Simulation summary

r2SCAN meta-GGA run on B20 PtAl (P213), -2.4% uniaxial strain along [001] finished: average volume per atom = 14 Å3/atom
DFT (PBEsol) run on Pt5Ge (C2/m) finished: formation energy = -0.2 eV per atom
HSE06 hybrid DFT run on K2Cd (P6/mmm), in the K2Ag lattice (remark: doubtful) finished: electronic DOS in a window of about ±0.2 eV centered on the Fermi energy = 0.573 states/eV per atom, ⟨vF⟩ = 6.240 10⁵ m/s
HSE06+D3 run on C8H8N4O2 (P21/c) finished: lattice constant a = 6.585 angstrom, cell length c = 15.27 angstrom, ρ = 1.631 g/cm^3, average nearest-neighbour interatomic distance = 1.135 angstrom, lattice parameter β (conventional cell) = 100.1 deg, shortest H–neighbor distance in the first coordination shell = 1.006 angstrom
DFT (PBEsol) run on Cu2PtNiAl4 (Fmm2) finished: electronic DOS in a window of about ±0.4 eV centered on the Fermi energy = 0.244 states/eV per atom, largest normal-mode wavenumber at the simulation cell's Brillouin-zone center = 372.0 cm-1, ΔE vs. P4/mmm order = -10.68 meV per atom
QSGW run on orthorhombic BaTiO3 finished: calculated band gap = 4.6 eV [experiment: BaTiO3 (P4mm): band gap 3.2 eV]
HSE06+D3 run on CAuClSe (Cmcm) finished: electron effective mass m* = 0.80 m_e
r2SCAN+rVV10 run on MnSe (P-3m1), (0001) biaxial strain, ε = +1% finished: absorption edge at α = 10 μm⁻¹ = 2.490 eV, R at 589 nm = 25.67 %, index of refraction n for 589 nm light = 3.048, imaginary refractive index (589 nm) = 0.129, index of refraction n for 193 nm light = 2.309, imaginary refractive index (193 nm) = 1.613 [experiment: unstrained MnSe (Fm-3m): refractive index 3.12 (at 589 nm)]
r2SCAN+D3(BJ) run on SrIn2O4 (R-3m) finished: average volume per atom = 16 Å3/atom [experiment: SrIn2O4 (Pnma): volume 13.10 Å³/atom (diffraction)]
HSE12 run on monoclinic PdSe2 finished: calculated band gap = 0.7 eV [experiment: PdSe2 (orthorhombic, Pbca): band gap 0.4 eV (polycrystal, thermal gap, p-type)]
r2SCAN meta-GGA run on Sr2NiO3Br (P4/nmm) finished: average volume per atom = 17 Å3/atom
DFT (PBEsol) run on W3MoO12 (Pmmm), (010) biaxial strain, ε = -1.6% finished: average volume per atom = 13 Å3/atom
PET-OMAD-S (machine-learned potential) run on TiAu6Pb (C2/m) finished: softest optical mode frequency at q = 0 (negative if unstable) = 46.19 cm-1
DFT (PBEsol) run on Au6Al (R-3), under 20 GPa pressure (remark: doubtful: two programs disagree under PBEsol) finished: index of refraction n for 193 nm light = 1.530
DFT (PBEsol) run on Hf2TiVO8 (Pmm2), uniaxially strained by +0.8% along [010] finished: net spin moment = 0.1 μB/atom
CHGNet 0.3.0 (machine-learned potential) run on Ba2MnP2O8 (C2/m) finished: average volume per atom = 17 Å3/atom [experiment: Ba2MnP2O8 (P21/c): volume 14.89 Å³/atom (diffraction)]
GLLB-SC run on LiCd2GaS4 (I-4), (001) biaxial strain, ε = +4.5% finished: electron effective mass m* = 0.24 m_e
vdW-DF-cx run on TlHCl2 (P21/m) (remark: doubtful: it relaxed to a cell whose proportions differ from the given one's by over 8%) finished: average volume per atom = 27 Å3/atom
r2SCAN meta-GGA run on rutile VO2 (P42/mnm) finished: formation energy = -2.7 eV per atom [experiment: formation enthalpy -713 kJ/mol (tetragonal)]
DFT-LDA run on CuSnZn2O4 (Imm2) finished: electronic DOS in a window of about ±0.2 eV centered on the Fermi energy = 0.236 states/eV per atom
r2SCAN meta-GGA run on Sc2AuAl4Ge2 (I4/mmm) finished: electronic DOS in a window of about ±0.2 eV centered on the Fermi energy = 0.358 states/eV per atom
AM05+U run on FrCrTe2 (R-3m) finished: net spin moment = 0.8 μB/atom
DFT (PBEsol) run on TiAsO4F (C2/m), in the HfAsO4F lattice (remark: doubtful) finished: electron effective mass m* = 3.72 m_e
HSE06 hybrid DFT run on AlGeTaO6 (P42nm), uniaxially strained by +3% along [001] finished: mean lateral strain ε_lat = -0.899 %